formula  symmetry  system  theory  remark  result  experimental value
K2AgLaCl6  Fm-3m, No. 225  -  GGA-PBEsol  -  volume 31 Å³ per atom  -
CaCo2Si2  I4/mmm, No. 139  -  GGA-PBEsol  -  volume 15 Å³ per atom  -
Nb3Si5C8  P3m1, No. 156  -  SCAN  -  density of states within about 0.4 eV of the Fermi level 0.332 states/eV per atom  -
La2AgSi  Fm-3m, No. 225  -  HSE  -  bulk modulus 61 GPa  -
PdAu5Ni4  Cmmm  -  r²SCAN  -  density 15.17 g/cm³; mean distance to the nearest neighbour 2.641 Å; lattice constant a 3.957 Å; lattice constant c 3.959 Å; mean distance from the Ni site to its 12 nearest neighbours 2.697 Å  -
KTaN2  Fd-3m, No. 227  -  PET-OMAD-S (machine-learned potential)  -  volume 22 Å³ per atom  -
Cd6S2SeTe3  P3m1, No. 156  +1% uniaxial strain along [0001]  r²SCAN  -  calculated smallest direct gap 0.490 eV  -
NiCu3O6  Cmmm, No. 65  -  r²SCAN  -  net magnetic moment 0.4 μB per atom  -
Ru3Ni2Co2  R-3m  -  r²SCAN  -  density of states within about 0.2 eV of the Fermi level 1.103 states/eV per atom; spin polarisation near the Fermi level -45.13 %; largest spin moment on one atom 1.902 μB  -
PdNi2Sn  P4/mmm, No. 123  -  PET-OMat-S (machine-learned potential)  -  formation energy -0.3 eV per atom  -
Hf2FeSi  Cmcm, No. 63  -  TM  -  net magnetic moment 0.1 μB per atom  -
Hg2GeTe4  I-4, No. 82  -1% biaxial strain in the (100) plane  HSE  -  calculated band gap 0.8 eV  unstrained Hg2GeTe4 (I-4): band gap = 0.4 eV (polycrystal, Goldsmid-Sharp estimate from the measured Seebeck maximum)
C6H2B2Cl2Se4  P-1, No. 2  at 2 GPa  r2SCAN+D3(BJ)  doubtful  hole mass (harmonic mean over directions) 1.950 m_e  -
Cu2CoGaSe4  Fmm2, No. 42  spins parallel  LDA  -  net magnetic moment 0.2 μB per atom  -
MgSnZn2O4  P2/m  -  MACE-MPA-0 (machine-learned potential)  -  shear modulus (Hill average) 24.70 GPa; Young's modulus (Hill average) 68.54 GPa; Poisson's ratio (Hill average) 0.387; longitudinal speed of sound in a polycrystal 4.817 km/s; transverse speed of sound in a polycrystal 2.066 km/s; elastic Debye temperature 302.6 K  -
Zr2SnTiTe8  C2/m  -  HSE06+D3(BJ)  -  density of states within about 0.4 eV of the Fermi level 0.247 states/eV per atom  -
Ba6SiGeO2  I-42m  +3% uniaxial strain along [110], other dimensions held  HSE12s  -  calculated band gap 0.2 eV  -
PuPt2Si2  P4/nmm, No. 129  +0.5% biaxial strain in the (001) plane  r²SCAN  not the ground state  density of states within about 0.2 eV of the Fermi level 0.674 states/eV per atom; spin polarisation near the Fermi level 35.63 %; largest spin moment on one atom 4.968 μB; energy relative to the unstrained cell 0.466 meV/atom; mean in-plane stress, positive in tension 0.879 GPa  -
Sr4GeSeI2  P2/m, No. 10  -  GGA-PBEsol  -  reflectance at 589 nm 28.37 %; refractive index at 589 nm 2.742; extinction coefficient at 589 nm 1.145; refractive index at 193 nm 1.865; extinction coefficient at 193 nm 1.560  -
SrAg2SnS3Se  P2, No. 3  -  evGW0@r2SCAN  -  median energy of the optical transitions 6.040 eV  -
Ba3ZnAs2O  P4/mmm  -  r²SCAN  -  hole mass (harmonic mean over directions) 0.340 m_e  -
Pt4Fe4Ga  I4/mmm, No. 139  -  HSE  -  volume 14 Å³ per atom  -
CaRhFeAsP  Imm2  +2.25% shear strain between [010] and [001]  LDA  doubtful: it relaxed to a cell whose proportions differ from the given one's by over 8%  calculated band gap 0.0 eV  -
LuNi2 Laves phase  -  on the lattice of PuNi2  optPBE-vdW  -  largest spin moment on one atom 0.000 μB; Poisson's ratio (Hill average) 0.327; longitudinal speed of sound in a polycrystal 4.046 km/s; transverse speed of sound in a polycrystal 2.052 km/s; elastic Debye temperature 276.3 K  unstrained LuNi2 (F-43m): Debye temperature = 278 K (polycrystal, calorimetric, Cp/T against T² below 4 K)